Formula	Space group	expt.	Functional	Mean atomic volume [Å3/atom]
NdPO4	P21/c	volume = 12.14 Å³/atom (diffraction)	r2SCAN+rVV10	12.1
L21 CuRh₂Sn	-	volume = 14.51 Å³/atom (diffraction)	r2SCAN0	14.2
monoclinic B₃KO₉Zn₄	P2/c	volume = 12.70 Å³/atom (diffraction)	r2SCAN+D3	12.4
orthorhombic Na₂S₆Sn₂Zn	Fdd2	volume = 25.28 Å³/atom (293 K, diffraction)	r2SCAN+D3	25.0
rutile ZnF2	P42/mnm	volume = 11.56 Å³/atom (293 K, diffraction)	DFT-PBEsol	11.6
HoB2	P6/mmm	volume = 11.85 Å³/atom (diffraction)	rev-vdW-DF2	11.8
hexagonal BBi₃O₉Te	P6₃	volume = 13.97 Å³/atom (293 K, diffraction)	vdW-DF3-opt2	14.0
SmRh2	Fd-3m	volume = 17.61 Å³/atom (diffraction)	r2SCAN+D4	17.8